{"formula": "Mg10AlAs", "sg": "Amm2", "xc": "GGA-PBEsol", "mean atomic volume [Å³/atom]": 21.2}
{"formula": "Ti3Sn", "sg": "Pm-3m", "case": "uniaxial [001] strain of -1.5%", "xc": "SevenNet-l3i5 (machine-learned potential)", "mean atomic volume [Å³/atom]": 18.1}
{"formula": "K2MnF4", "sg": "I4/mmm", "xc": "SevenNet-l3i5+D3(BJ) (machine-learned potential)", "mean atomic volume [Å³/atom]": 16.9}
{"formula": "TiSi3O8", "sg": "C2/m", "xc": "vdW-DF2", "mean atomic volume [Å³/atom]": 9.1}
{"formula": "gamma-MgH2", "sg": "Pbcn", "case": "started as Pbcn", "xc": "PET-OMat-S (machine-learned potential)", "mean atomic volume [Å³/atom]": 10.0, "measured": "MgH2 (P42/mnm): volume = 10.27 Å³/atom (diffraction)"}
{"formula": "Pb7SeTe6", "sg": "C2/m", "case": "-0.8% biaxial strain in the (001) plane", "xc": "GFN1-xTB (tight binding)", "mean atomic volume [Å³/atom]": 29.2}
{"formula": "BaPbSn2O6", "sg": "Amm2", "case": "+0.5% equibiaxial strain in (001)", "xc": "PET-OMAD-S+D3(BJ) (machine-learned potential)", "mean atomic volume [Å³/atom]": 13.7}
{"formula": "Ti5VC6", "sg": "C2/m", "xc": "GFN1-xTB (tight binding)", "mean atomic volume [Å³/atom]": 9.4}
{"formula": "ZrTiN2", "sg": "P4/mmm", "case": "uniaxial [001] strain of -1.5%", "xc": "PET-MAD-S 1.6 (machine-learned potential)", "mean atomic volume [Å³/atom]": 10.9}
{"formula": "W2Ta2Ge3Si5", "sg": "Pm", "xc": "r²SCAN", "mean atomic volume [Å³/atom]": 14.5}
{"formula": "BaAlS2F", "sg": "P4/mmm", "xc": "LDA", "mean atomic volume [Å³/atom]": 18.3}
{"formula": "Cd4Fe2Se3Te3", "sg": "Pm", "xc": "SevenNet-l3i5 (machine-learned potential)", "mean atomic volume [Å³/atom]": 30.2}
{"formula": "AlBN2", "sg": "P3m1", "case": "-2% equibiaxial strain in (0001)", "xc": "GGA-PBEsol", "mean atomic volume [Å³/atom]": 7.9}
{"formula": "AgGeN", "sg": "P63mc", "xc": "GGA-PBE", "mean atomic volume [Å³/atom]": 14.6}
{"formula": "C15 CaAl2", "sg": "Fd-3m", "xc": "GGA-PBEsol", "mean atomic volume [Å³/atom]": 21.0, "measured": "volume = 21.49 Å³/atom (diffraction)"}
{"formula": "iron(III) tantalate", "sg": "P2/c", "xc": "PET-OMat-S (machine-learned potential)", "mean atomic volume [Å³/atom]": 11.2}
{"formula": "tantalum", "sg": "Fm-3m", "xc": "LDA", "mean atomic volume [Å³/atom]": 17.8, "measured": "Ta (P-421m): volume = 18.41 Å³/atom (diffraction)"}
{"formula": "C15 ZrFe2", "sg": "Fd-3m", "case": "uniaxial [110] strain of -2.25%", "xc": "GGA-PBEsol", "mean atomic volume [Å³/atom]": 13.8, "measured": "unstrained ZrFe2 (Fd-3m): volume = 14.83 Å³/atom (diffraction)"}
{"formula": "Ta2Co2O6F", "sg": "Fd-3m", "xc": "PBE+U", "mean atomic volume [Å³/atom]": 11.7}
{"formula": "MoSSe", "sg": "P-6m2", "xc": "r2SCAN+D3(BJ)", "mean atomic volume [Å³/atom]": 19.1}
{"formula": "SrPbTi2O6", "sg": "Pmm2", "xc": "MACE-MPA-0 (machine-learned potential)", "mean atomic volume [Å³/atom]": 12.9}
{"formula": "La3Ti2RuO9", "sg": "P4/mmm", "case": "16 GPa", "xc": "GGA-PBE", "mean atomic volume [Å³/atom]": 11.7}
{"formula": "MgZn2SeTe2", "sg": "Imm2", "case": "-1.6% biaxial strain in the (001) plane", "xc": "PET-OMat-S+D3(BJ) (machine-learned potential)", "mean atomic volume [Å³/atom]": 27.3}
{"formula": "Fe2WMoO8", "sg": "P2", "case": "+0.8% equibiaxial strain in (010)", "xc": "PET-OMat-S (machine-learned potential)", "mean atomic volume [Å³/atom]": 11.8}